{"formula": "lutetium indium oxide Lu7InO12", "sg": "Pm, #6", "xc": "AK13", "average electronic part of the relative permittivity": 4.421, "directionally averaged long-wavelength refractive index": 2.103}
{"formula": "strontium gallium aluminum sulfide SrGaAlS4", "sg": "P4/nbm, #125", "xc": "DFT-r2SCAN", "average electronic part of the relative permittivity": 4.465, "directionally averaged long-wavelength refractive index": 2.113, "birefringence Δn (n_e − n_o)": 0.142}
{"formula": "scandium indium zinc selenide ScInZnSe3", "sg": "Cmcm, #63", "case": "+2% biaxial strain in the (010) plane, other dimensions held", "xc": "DFT-PBEsol", "remark": "doubtful", "average electronic part of the relative permittivity": 10.52, "directionally averaged long-wavelength refractive index": 3.244}
{"formula": "barium gold oxide BaAuO2", "sg": "C2/m, #12", "xc": "r2SCAN+D4", "average electronic part of the relative permittivity": 5.453, "directionally averaged long-wavelength refractive index": 2.335}
{"formula": "rubidium silver germanide RbAgGe2", "sg": "P4/mmm, #123", "xc": "DFT-r2SCAN", "remark": "doubtful", "average electronic part of the relative permittivity": 4.868, "directionally averaged long-wavelength refractive index": 2.206}
{"formula": "Ga4P3As", "sg": "P3m1", "case": "+1% biaxial strain in the (11-20) plane", "xc": "DFT-PBEsol", "remark": "doubtful", "average electronic part of the relative permittivity": 11.09, "directionally averaged long-wavelength refractive index": 3.330}
{"formula": "K2ZnPbO4", "sg": "P2/m", "xc": "DFT-PBEsol", "remark": "doubtful", "average electronic part of the relative permittivity": 4.435, "directionally averaged long-wavelength refractive index": 2.106}
{"formula": "bismuth vanadium oxide BiVO4", "sg": "C2, #5", "xc": "DFT-r2SCAN", "average electronic part of the relative permittivity": 4.529, "directionally averaged long-wavelength refractive index": 2.128, "experimental value": "BiVO4 (phase not stated): refractive index 2.45 (single crystal, at 670 nm, mean refractive index)"}
{"formula": "indium gallium aluminum arsenide InGaAlAs3", "sg": "Cc, #9", "xc": "DFT-PBEsol", "remark": "doubtful", "average electronic part of the relative permittivity": 12.69, "directionally averaged long-wavelength refractive index": 3.562}
{"formula": "ordered Mg0.25Zn0.25Cd0.5Te0.75Se0.25", "sg": "Cm, #8", "xc": "DFT-r2SCAN", "remark": "doubtful", "average electronic part of the relative permittivity": 6.683, "directionally averaged long-wavelength refractive index": 2.585}
{"formula": "CsRbHfCl2I4", "sg": "Cm, #8", "xc": "DFT-PBEsol", "average electronic part of the relative permittivity": 3.989, "directionally averaged long-wavelength refractive index": 1.997}
{"formula": "cesium potassium copper arsenide CsK2Cu3As2", "sg": "R-3m, #166", "xc": "EV93", "remark": "doubtful", "average electronic part of the relative permittivity": 7.158, "directionally averaged long-wavelength refractive index": 2.675}
{"formula": "potassium titanium fluoride KTiF5", "sg": "Immm, #71", "xc": "SG4", "average electronic part of the relative permittivity": 2.089, "directionally averaged long-wavelength refractive index": 1.445}
{"formula": "cesium sodium titanium telluride Cs2Na2TiTe4", "sg": "C222, #21", "xc": "DFT-r2SCAN", "average electronic part of the relative permittivity": 4.082, "directionally averaged long-wavelength refractive index": 2.021}
{"formula": "ordered K0.5Na0.5MgAs", "sg": "P4mm, #99", "xc": "DFT-PBEsol", "remark": "doubtful", "average electronic part of the relative permittivity": 7.671, "directionally averaged long-wavelength refractive index": 2.770}
{"formula": "tetragonal YNbO4", "sg": "I41/a, #88", "xc": "DFT-r2SCAN", "average electronic part of the relative permittivity": 4.421, "directionally averaged long-wavelength refractive index": 2.103, "birefringence Δn (n_e − n_o)": -0.065}
{"formula": "AlPTeSe3", "sg": "P1, #1", "xc": "DFT-PBEsol", "remark": "doubtful", "average electronic part of the relative permittivity": 8.797, "directionally averaged long-wavelength refractive index": 2.966}
{"formula": "HfTi2GeC4", "sg": "P3m1, #156", "xc": "DFT-PBEsol", "remark": "doubtful", "average electronic part of the relative permittivity": 18.53, "directionally averaged long-wavelength refractive index": 4.305}
{"formula": "ordered Ba0.5Sr0.5HfO3", "sg": "R3, #146", "xc": "r2SCAN+D3(BJ)-ATM", "average electronic part of the relative permittivity": 3.741, "directionally averaged long-wavelength refractive index": 1.934, "birefringence Δn (n_e − n_o)": -0.078}
{"formula": "RbNaAuSb", "sg": "Ama2", "xc": "EV93", "remark": "doubtful", "average electronic part of the relative permittivity": 8.379, "directionally averaged long-wavelength refractive index": 2.895}
{"formula": "BaCa2Bi2", "sg": "P-3m1", "xc": "DFT-PBEsol", "remark": "doubtful", "average electronic part of the relative permittivity": 9.409, "directionally averaged long-wavelength refractive index": 3.067}
{"formula": "fluorite CaF2", "xc": "DFT-PBEsol", "average electronic part of the relative permittivity": 2.324, "directionally averaged long-wavelength refractive index": 1.524, "birefringence Δn (n_e − n_o)": 0.000, "experimental value": "electronic permittivity 2.05 (fluorite, 300 K, FT-IR reflectivity and transmittance with Lorentz fit), refractive index 1.431 (at 800 nm); CaF2 (Fm-3m): size of the birefringence 0.0025 (evaporated film, from columnar microstructure, optic axis normal to film)"}
{"formula": "Al7P5As2", "sg": "R3m, #160", "xc": "AK13", "average electronic part of the relative permittivity": 6.666, "directionally averaged long-wavelength refractive index": 2.582, "birefringence Δn (n_e − n_o)": -0.001}
{"formula": "Zn2SbN3", "sg": "Cmc21, #36", "case": "on the lattice of Zn2PN3", "xc": "r2SCAN+D3(BJ)", "remark": "doubtful", "average electronic part of the relative permittivity": 6.382, "directionally averaged long-wavelength refractive index": 2.526}
{"formula": "KNaAsH", "sg": "P3m1, #156", "xc": "DFT-PBEsol", "remark": "doubtful", "average electronic part of the relative permittivity": 5.655, "directionally averaged long-wavelength refractive index": 2.378}
{"formula": "Sr6STeSe4", "sg": "C2/m, #12", "xc": "SOGGA11", "average electronic part of the relative permittivity": 5.354, "directionally averaged long-wavelength refractive index": 2.314}
{"formula": "MgLaCuP2", "sg": "P3m1", "xc": "DFT (LDA)", "remark": "doubtful", "average electronic part of the relative permittivity": 14.66, "directionally averaged long-wavelength refractive index": 3.829}
{"formula": "Sr2NaO2Br", "sg": "R-3m, #166", "xc": "SG4", "average electronic part of the relative permittivity": 3.441, "directionally averaged long-wavelength refractive index": 1.855, "birefringence Δn (n_e − n_o)": -0.062}
{"formula": "CO2", "sg": "C2, #5", "xc": "DFT-PBEsol", "average electronic part of the relative permittivity": 2.791, "directionally averaged long-wavelength refractive index": 1.671, "experimental value": "CO2 (cubic): refractive index 1.4 (at 589 nm, solid CO2)"}
{"formula": "BaSrLa2I10", "sg": "C2", "xc": "DFT-r2SCAN", "average electronic part of the relative permittivity": 4.697, "directionally averaged long-wavelength refractive index": 2.167}
{"formula": "CaNbNO2", "sg": "P4mm, #99", "xc": "DFT (LDA)", "average electronic part of the relative permittivity": 5.266, "directionally averaged long-wavelength refractive index": 2.295, "birefringence Δn (n_e − n_o)": 0.066}
{"formula": "LuInO2F2", "sg": "Pc, #7", "xc": "DFT-PBEsol", "average electronic part of the relative permittivity": 3.642, "directionally averaged long-wavelength refractive index": 1.909}